We ran LAK on a free-standing 2D crystal of PbSb2Te4 and found that its hole mass (harmonic mean over directions) is 0.267 m_e.
We ran PBEsol+D3(BJ) on a free-standing 2D crystal of epsilon-indium monoselenide (1 layer) and found that its calculated band gap is 1.6 eV. Experiment gives InSe (P-6m2) an optical gap of 2.84 eV (film, 1 layer, 300 K, photoluminescence).
When a titanium-for-niobium substitution in ordered Ta0.75Nb0.25As0.75P0.25 [C2, monoclinic] (1 in 4) is calculated with r2SCAN (remark: doubtful: it includes the strain energy of another functional's geometry), the substitution energy is -0.2 eV.
When WCrSi4(1 0 0) [Cmmm, orthorhombic] (4.4 Å film) is calculated with LDA (remark: doubtful), the work function is 4.6 eV.
When a (10-10) film of Re3Co (about 9 Å thick) is calculated with PBE, the density of states within about 0.2 eV of the Fermi level is 0.882 states/eV per atom.
We ran PBEsol on a free-standing 2D crystal of hafnium tritelluride [P2_1/m, monoclinic] (2 layers) and found that its density of states within about 0.2 eV of the Fermi level is 0.333 states/eV per atom.
We ran PET-OMAD-S (machine-learned potential) on B1 magnesium sulfide and found that its volume is 17 Å³/atom. In the lab, MgS (Fm-3m) shows a volume of 17.61 Å³/atom (diffraction).
We ran r2SCAN on a (100) film of NbAsP (about 8 Å thick (on the ordered crystal's own axes)) and found that its work function is 3.7 eV.